Compound & Symmetry & Functional & Remark & Volume [Å³ per atom] & lab value \\
\hline
TiCsTe$_{2}$ & C2/c & SevenNet-0 (machine-learned potential) & - & 44 & - \\
AlZnCuPd & F$\bar{4}$3m & PBEsol & - & 13 & - \\
GaIn$_{3}$As$_{3}$P & P4/mmm & PET-OMat-S (machine-learned potential) & - & 22 & - \\
TaAl & P63/mmc & EAM (force field) & doubtful: it relaxed to a cell whose proportions differ from the given one's by over 8% & 18 & - \\
AlIn$_{2}$PAs$_{2}$ & P$\bar{3}$m1 & PBEsol & - & 20 & - \\
Al$_{4}$Ag$_{2}$Ni & I4mm & PBEsol & - & 15 & - \\
aluminum arsenate & P2$_{1}$ & r2SCAN & - & 16 & AlAsO4 (P3121): volume 13.66 Å³/atom (diffraction) \\
Al$_{2}$Ni$_{9}$Si & P4/mmm & PBEsol & - & 11 & - \\